Simulation summary

Compound & Space group & Case & observed & Method & Volume [Å^3/atom] \\
\hline
intermetallic WRuIr₂ & Amm2, #38 & - & - & PET-OMat-S (machine-learned potential) & 14.6 \\
InGaAlN₃ (indium gallium aluminum nitride) & P3m1, #156 & -1% biaxial strain parallel to (112̄0) & - & PET-OMat-S (machine-learned potential) & 12.6 \\
Pb4HgS3Se2 & I4mm & - & - & PET-OMat-S (machine-learned potential) & 27.3 \\
intermetallic ZnCuIr₄Sn₄ & C2/m, #12 & - & - & r²SCAN & 17.9 \\
NaCl-type SnSe & - & - & volume 27.27 Å³/atom (diffraction) & PET-OMAD-S (machine-learned potential) & 26.3 \\
KLiTe & Pnma & - & KLiTe (P4/nmm): volume 30.12 Å³/atom (diffraction) & PET-OMAD-S (machine-learned potential) & 28.1 \\
In₄SbBi₃ & P4̄3m, #215 & - & - & SG4 & 37.0 \\
moganite (SiO₂) & - & - & volume 12.67 Å³/atom (298 K, diffraction) & r²SCAN & 12.7 \\
SrCaSn2O6 & Imm2 & - & - & SevenNet-0+D3(BJ) (machine-learned potential) & 13.1 \\
HfZr3Pt8 & Immm & - & - & HSE & 17.3 \\
intermetallic W₈NbMo & P1̄, #2 & - & - & vdW-DF2 & 17.2 \\
intermetallic La₂ZnGa₃Al₄ & P4̄m2, #115 & - & - & HISS & 20.2 \\
CuAuZnGeSe₄ & I4̄, #82 & - & - & TPSSh & 23.3 \\
intermetallic Ag₅Al & P6̄2m, #189 & - & - & r²SCAN+SOC & 16.8 \\
Co₂HfSi₂ (cobalt hafnium silicide) & I4/mmm, #139 & under 6 GPa & - & LDA & 12.3 \\
BeTe (beryllium telluride) & F4̄3m, #216 & -1.5% [110] uniaxial strain & - & CAM-B3LYP & 22.2 \\